First-principles data

Crystal; Symmetry; Case; Functional; Volume [Å³ per atom]; experimental value
monoclinic Y2Sc3N5; C2/m, #12; under biaxial strain of +1.5% in the (001) plane; DFT-PBE; 13.0; -
tetragonal MgHg2Te3; I-4m2, #119; ε_[110] = -2.4%, uniaxial; DFT (r2SCAN); 34.8; -
Y2NiB10; Pbam; -; DFT-PBE; 9.8; -
trigonal GaBiO4; P3_121, #152; under biaxial strain of +1.5% in the (0001) plane; SevenNet-l3i5+D3(BJ) (machine-learned potential); 15.5; -
SiGe; P3m1; at 1 GPa; DFT-PBEsol; 21.2; -
rhombohedral CaZn3O4; R3m, #160; ε_[11-20] = -2.4%, uniaxial; rigid-ion Morse (force field); 12.5; -
In2Al4NAs5; P3m1; -; DFT-PBEsol; 22.3; -
monoclinic W2Se3S; Cm, #8; under biaxial strain of +1.5% in the (100) plane; PET-OMat-S+D3(BJ) (machine-learned potential); 19.8; -
B2 LuMg; Pm-3m; -; PBE+D3(BJ); 24.6; volume = 25.89 Å³/atom (diffraction)
monoclinic Ta2Nb2AsBi3; C2, #5; under biaxial strain of -1% in the (001) plane; DFT (LDA); 20.4; -
ZrGe3O8; C222; -2% biaxial strain in the (100) plane; DFT-PBEsol; 11.2; -
rhombohedral RbLuAsI; R3m, #160; under an applied pressure of 4 GPa; DFT-PBE; 31.0; -
rhombohedral Ga3Al2P5; R3m, #160; -; DFT (r2SCAN); 20.4; -
hexagonal TaC (tantalum(IV) carbide); P-62m, #189; -; SevenNet-0 (machine-learned potential); 12.1; TaC (Fm-3m): volume = 11.04 Å³/atom (diffraction)
trigonal Ti3Nb3Al2C4; P3m1, #156; -; PET-OMAD-S (machine-learned potential); 12.8; -
monoclinic InGaAl2O6; Cm, #8; -; DFT (LDA); 10.7; -
Ni4Ag5Sn3; P3m1; at 4.5 GPa; PET-OMat-S (machine-learned potential); 15.8; -
monoclinic YGaAl2N4; C2/m, #12; -; DFT (LDA); 9.9; -
Li2Co3TaO8; R-3m; -; DFT-PBE; 9.9; -
tetragonal Al2GaAs3; I-4m2, #119; -; GFN1-xTB (tight binding); 22.4; -
Li2MgPb; Fm-3m; -; DFT-PBE; 19.9; volume = 19.49 Å³/atom (diffraction)
rhombohedral Cd2SnSiO6; R3, #146; under biaxial strain of -2.4% in the (10-10) plane; PET-OMat-S (machine-learned potential); 11.8; -
CdHgSeTe; P3m1; -1% uniaxial strain along [0001]; PET-OMAD-S (machine-learned potential); 31.2; -
rhombohedral GdGa2AlO6; R3, #146; -; DFT-PBEsol; 10.5; -
trigonal SnSi3C4; P3m1, #156; -; PET-OMAD-S (machine-learned potential); 11.7; -
trigonal Sn5Si3; P3m1, #156; -; PET-OMAD-S (machine-learned potential); 28.6; -
Al2AsSb; R3m; -; PET-OMat-S+D3(BJ) (machine-learned potential); 25.9; -
beta′-AgZn; -; ε_[110] = +0.75%, uniaxial; MACE-MPA-0 (machine-learned potential); 16.1; unstrained AgZn (Pm-3m): volume = 15.72 Å³/atom (diffraction)
B1 gallium monoarsenide; -; -; DFT (r2SCAN); 19.0; GaAs (F-43m): volume = 22.59 Å³/atom (diffraction)
rhombohedral PbTiN2; R-3m, #166; under an applied pressure of 4 GPa; PET-OMat-S (machine-learned potential); 12.9; -
Rb2VNbO6; Fm-3m; -; DFT-PBEsol; 12.2; -
trigonal Mo2Se3Te; P3m1, #156; under biaxial strain of -0.8% in the (0001) plane; PET-MAD-S 1.6+D3(BJ) (machine-learned potential); 21.6; -